Computed values

crystal; space group; case; theory; remark; result; expt.
Hf2Te; C2/m, monoclinic; -; DFT-PBEsol; -; net spin moment 0.0 μ_B/atom; -
KBrF4; I4/mcm; -; r²SCAN+U; -; "particle elongation (Gibbs–Wulff construction) 1.371; equilibrium morphology flatness 1; percentage area of the main crystallographic form in the equilibrium habit 58 %; average surface energy γ_avg of the Wulff particle 0.18 J m-2; 5 nm particle formation energy -1.731 eV per atom; sphericity of the equilibrium crystal shape 0.89"; -
HgAu2SnTe3S; Cm; -; r²SCAN+rVV10; -; net spin moment 0.0 μ_B/atom; -
La2ZrO5; Pnma, orthorhombic; -; Slack's formula on r²SCAN+rVV10's elastic constants; -; lattice thermal conductivity at 300 K from the Slack model 2.8 W/m-K; -
Sc5GeS4; I4/m, tetragonal; -; r²SCAN+rVV10; -; "D_calc 3.88 g/cm^3; signed distance to the hull of all other phases (positive above) 4 meV per atom; cohesive energy per atom 5.69 eV per atom; D(EF) 0.40 per eV per atom"; -
InAl2As3; Cc, monoclinic; -; DFT-r2SCAN; -; net spin moment 0.0 μ_B/atom; -
Lu2MoO6 (1 1 0); C2/c, monoclinic; atoms: as cut, against: SiC; band alignment (HSE06, as a correction to r²SCAN); -; "electron barrier height Φe from cubic SiC calculated with HSE06 -3.15 eV; HSE06 valence band offset (hole barrier) from cubic SiC 4.37 eV; limiting injection barrier from cubic SiC (HSE06) -3.15 eV"; -
RbHf2Br9; P2/c, monoclinic; -; r²SCAN+rVV10; -; net spin moment 0.0 μ_B/atom; -
CaGaO(BO3); Ccc2, orthorhombic; -; a learned potential, on slabs that it relaxed and DFT didn't; -; "Wulff-averaged surface energy from slabs optimized by a machine learning interatomic potential without DFT relaxation 0.78 J m-2; area fraction of the dominant facet family in the Wulff shape (MLIP-relaxed slabs, no DFT relaxation) 44 %; flatness of the Wulff polyhedron based on surface slabs relaxed only with a machine-learned force field 1.66; Wulff shape elongation (MLIP-relaxed slabs, no DFT relaxation) 1.73; Wulff shape sphericity (MLIP-relaxed slabs, no DFT relaxation) 0.79"; -
Y2Te3; Fddd; -; DFT-r2SCAN; -; net spin moment 0.0 μ_B/atom; -
Fe5Ni7 (1 1 3); P4/mmm, tetragonal; -; DFT-r2SCAN; on (113), next to Fe and Ni; r2SCAN dissociative adsorption energy of CH4 (adjacent fragments) -0.21 eV; -
calcite-type AlBO3; R-3c, rhombohedral; -; r²SCAN+rVV10; -; calculated band gap Eg 6.8 eV; -
Ag2HgGeS4 (0 3 2); Pc, monoclinic; -; r²SCAN+rVV10; perhaps lowered by a distortion; E_surf 0.4 J m-2; -
Ag2HgGeTe3S; Cm; -; DFT-HSE06; -; "calculated minimum direct energy gap 0.75 eV; calculated Eg (with SOC) 0.60 eV"; -
Y3InO6 (3 1 0); P1, triclinic; -; DFT-r2SCAN; -; E_surf 1.3 J m-2; -
PbMg3Cd8Te12; P1, triclinic; -; HSEsol; -; formation energy per atom -0.6 eV per atom; -
Rh2AgZn3; P4/mmm, tetragonal; -; r²SCAN+rVV10; -; volume 14 Å³/atom; -
A15 Nb3Os; Pm-3n; (221) surface; DFT-PBEsol; -; E_surf 3.1 J m-2; -
TaW4N6; P6_3/mcm, hexagonal; -; DFT-HSE06; -; calculated band gap Eg 0.0 eV; -
Pb8Zr4Ti3GeO24; I4mm, tetragonal; -; r²SCANh; -; calculated band gap Eg 3.4 eV; -
Cu8Sn (2 1 1); I4/mmm, tetragonal; -; DFT-r2SCAN; -; vacuum work function 4.4 eV; -
LaGaTe2; P21/m; -; DFT-HSE06; -; "calculated minimum direct energy gap 1.60 eV; calculated Eg (with SOC) 1.47 eV"; -
Zr5NbC5; C2/m; -; DFT-r2SCAN; -; K0 213 GPa; -
Ti4V7WO28; R3; -; DFT-HSE06; -; calculated band gap Eg 0.0 eV; -
Mn4FeGa (0 0 1); C2/m, monoclinic; -; RPBE; relaxed again to a c axis 8% shorter than its try's; E_ads(N) from RPBE -1.25 eV; -
Hf2Nb2C3; C2/m, monoclinic; -; DFT-PBEsol; -; "D_calc 10.45 g/cm^3; signed distance to the hull of all other phases (positive above) -2 meV per atom; D(EF) 0.31 per eV per atom"; -
Al2Se3; Cc, monoclinic; -; DFT-HSE06; -; volume 25 Å³/atom; volume 24.63 Å³/atom (diffraction)
BaAg2SiS4; I222, orthorhombic; -; DFT-HSE06; -; calculated band gap Eg 2.0 eV; BaAg2SiS4 (I-42m): band gap 2.2 eV (powder, diffuse reflectance)
Sc2In2S (10-11); R-3m, rhombohedral; -; DFT-r2SCAN; -; vacuum work function 3.3 eV; -
MgZn2-type W2Ni3Si; -; -; DFT-r2SCAN; -; "shear modulus 160 GPa; modulus of elasticity in tension 405 GPa"; -
MoSi2-type Zr2Pd; I4/mmm; (110) surface, slab: large; RPBE; -; E_ads(C) from RPBE 0.11 eV; -
K2NiF4-type Sr2VO4; -; -; r²SCAN+U; -; "shear modulus 74 GPa; modulus of elasticity in tension 186 GPa"; -